| Formula | Symmetry | Case | Method | Result | measured |
|---|---|---|---|---|---|
| Al5 W1 | P6_322 | (11-22) surface plane | r²SCAN | work function 4.3 eV | - |
| cubic lead titanate | Pm-3m | - | r²SCAN | volume 12 Å³/atom | PbTiO3 (P4mm): volume = 12.63 Å³/atom (diffraction) |
| Ba2NiWO6 | Fm-3m | neutral Ni vacancy, Ni-rich | r2SCAN+U | formation energy 4.8 eV | - |
| AlB2 | P6/mmm | - | r2SCAN+rVV10 | net magnetic moment 0.0 μB/atom | - |
| Re1 Si1 Ta1 | Pnma | (101) surface plane | r2SCAN+rVV10 | surface energy 2.9 J/m2 | - |
| Cu1 Hf4 N2 | Cmcm | - | HSE | calculated band gap 0.0 eV | - |
| S1 Sn1 Te1 | P2_1/c | - | DD-r2SCANH with spin-orbit coupling | excess of the least direct gap over the band gap by DD-r2SCANH 0.00 eV | - |
| As1 Au1 Pt1 S2 | Cmc2_1 | (150) surface plane | r²SCAN | surface energy 0.6 J/m2 | - |